Computed values

Task: estimate the DFT (PBEsol) result for HfTaN2 (space group P-3m1).
Answer: E_form -1.32 eV per atom

Task: estimate the r2SCAN+D3(BJ)-ATM+SOC result for orthorhombic TaNb3Au2 (space group Amm2).
Answer: V/N 17.4 Å³ per atom

Q: What does DFT (PBEsol) give for hexagonal Mo3As2P (space group P-62c)?
A: The K_0 is 213 GPa.

Q: What does GFN1-xTB (tight binding) give for rock-salt AgCl (uniaxial strain ε = -0.8% along [111])?
A: The calculated smallest valence-to-conduction band gap at the same k-point is 3.135 eV.
As measured, unstrained AgCl (Fm-3m) has a smallest direct gap of 5.1 eV (roughly, at an unstated temperature, from the absorption edge).

Q: What does WC give for Ni2GaSb (space group P-6m2) (on the lattice of Ni2SnSb)?
A: The calculated bandgap energy is 0.00 eV.

Q: What does SevenNet-l3i5 (machine-learned potential) give for TiV4W (space group F-43m) (+2% biaxial strain in the (001) plane)?
A: The V/N is 14.9 Å³ per atom.

Task: estimate the DFT (r2SCAN) result for trigonal CaMoAsO6 (space group P312) (in the BaMoAsO6 lattice).
Answer: DOS near E_F (about ±0.2 eV) 0.323 states/eV per atom

Q: What does optB86b-vdW give for tetragonal SrCu2O2 (space group I4_1/amd)?
A: The calculated smallest valence-to-conduction band gap at the same k-point is 1.930 eV.
Experiment gives SrCu2O2 (I41/amd) a band gap of 3.2 eV (p-type).

Q: What does DFT (PBEsol) give for 2H-GaP?
A: The V/N is 20.1 Å³ per atom.
As measured, GaP (F-43m) has a volume of 20.24 Å³/atom (diffraction).

Task: estimate the DFT (PBEsol) result for Li3Ru (space group P63/mmc) (on the lattice of Mg3Ru).
Answer: DOS near E_F (about ±0.2 eV) 1.051 states/eV per atom, degree of spin polarisation around E_F -72.09 % and highest spin moment of any atom 1.266 Bohr magnetons

Task: estimate the DFT (r2SCAN) result for monoclinic Ag2HgGeS2Te2 (space group C2) (uniaxial strain ε = -1.5% along [010]).
Answer: unit cell dimension a 13.48 Å, b lattice parameter 5.884 Å, unit-cell parameter c 6.000 Å, ρ 6.207 g/cm^3, mean distance to the closest neighbouring atom 2.461 Å and shortest Te–X distance (X in the first shell) 2.616 Å

Task: estimate the hybrid DFT (HSE06) result for orthorhombic HfAgGa (space group Amm2).
Answer: E_form -0.27 eV per atom

Task: estimate the DFT (r2SCAN) result for orthorhombic Sc3CoPd2Ag3Zn3 (space group Imm2).
Answer: ρ 7.875 g/cm^3, mean distance to the closest neighbouring atom 2.726 Å, unit cell dimension a 4.512 Å, b lattice parameter 13.55 Å, unit-cell parameter c 6.390 Å and mean bond length at the Pd site for 8-fold coordination 2.785 Å

Task: estimate the MS-B86bl result for tetragonal AuCu2AsTe4 (space group I-42m) (in the AgCu2AsTe4 lattice).
Answer: calculated bandgap energy 0.00 eV

Q: What does OFR2 give for La2Pd3NiAl2 (space group P3m1)?
A: The DOS near E_F (about ±0.2 eV) is 0.598 states/eV per atom.

Q: What does evGW0@PBEsol give for monoclinic GeTiO4 (space group Cc) (+2% (100) biaxial strain, out-of-plane dimension fixed)?
A: The calculated bandgap energy is 7.36 eV.

Q: What does DFT (PBEsol) give for Co9NiIr2 (space group P-62m)?
A: The E_form is 0.02 eV per atom.

Task: estimate the DFT (PBEsol) result for AlGa2PAs2 (space group I-4m2) (+3% uniaxial strain along [100], other dimensions held) (remark: doubtful).
Answer: mean high-frequency relative permittivity 11.62 and zero-frequency electronic refractive index (directional average) 3.409

Task: estimate the GFN1-xTB (tight binding) result for tetragonal Ni3Si (space group I4/mmm) (remark: doubtful: it relaxed to a cell whose proportions differ from the given one's by over 8%).
Answer: V/N 12.8 Å³ per atom

Task: estimate the DFT (PBEsol) result for cubic NbIrSi (space group F-43m).
Answer: arithmetic mean of the Voigt and Reuss shear moduli 88.25 GPa, isotropic Young's modulus in the Voigt–Reuss–Hill (VRH) scheme 233.6 GPa, C11 309.4 GPa, C12 176.0 GPa and C44 106.5 GPa

Q: What does MS-B86bl give for InTe (space group Fm-3m)?
A: The DOS near E_F (about ±0.4 eV) is 0.408 states/eV per atom.

Q: What does HSE12s give for cubic TaNbV4 (space group F-43m)?
A: The lowest zone-centre optic mode frequency (negative when imaginary) is 171.0 cm⁻¹.

Q: What does hybrid DFT (HSE06) give for rhombohedral Mg2Pb3 (space group R-3m) (applied [0001]–[11-20] shear of +3.6%) (remark: doubtful)?
A: The DOS near E_F (about ±0.2 eV) is 0.405 states/eV per atom.

Q: What does DFT (r2SCAN) give for orthorhombic AgAsSe (space group Pnma)?
A: The E_form is -0.09 eV per atom.

Q: What does hybrid DFT (HSE06) give for rhombohedral Ga2Al3N3P2 (space group R3m)?
A: The V/N is 14.2 Å³ per atom.

Task: estimate the DFT (r2SCAN) result for tetragonal HfTi3Ga4Sb4 (space group I4mm).
Answer: lowest zone-centre optic mode frequency (negative when imaginary) 52.57 cm⁻¹

Q: What does DFT (PBEsol) give for monoclinic BaCdH2O2At2 (space group Cm)?
A: The lowest zone-centre optic mode frequency (negative when imaginary) is 29.52 cm⁻¹, the mean high-frequency relative permittivity is 4.367 and the zero-frequency electronic refractive index (directional average) is 2.090.

Q: What does hybrid DFT (HSE06) give for monoclinic Li4Sr3Ge2N6 (space group C2/m)?
A: The unit cell dimension a is 6.120 Å, the b lattice parameter is 10.00 Å, the unit-cell parameter c is 6.293 Å, the ρ is 4.484 g/cm^3, the mean distance to the closest neighbouring atom is 2.047 Å and the conventional-cell β is 91.34 deg.
Measurements on Li4Sr3Ge2N6 (C2/m) find a = 6.14, b = 10.021, c = 6.313 Å (single crystal, on the paper's own axes).

Task: estimate the PET-OMat-S (machine-learned potential) result for trigonal CaLaAuCu (space group P3m1).
Answer: E_form -0.37 eV per atom

Task: estimate the r2SCAN+rVV10 result for tetragonal Hf2Ge (space group I4/mcm).
Answer: calculated bandgap energy 0.00 eV
Experimentally, Hf2Ge (I4/mcm) has a band gap of 0 eV (metallic, no gap).

Q: What does AM05 give for hexagonal RuRh3 (space group P-6m2)?
A: The calculated bandgap energy is 0.00 eV.

Q: What does hybrid DFT (HSE06) give for monoclinic Rb4Au2HCl (space group P2/m)?
A: The ρ is 4.127 g/cm^3, the mean distance to the closest neighbouring atom is 3.307 Å, the unit cell dimension a is 8.213 Å, the b lattice parameter is 4.744 Å, the unit-cell parameter c is 8.429 Å and the conventional-cell β is 108.9 deg.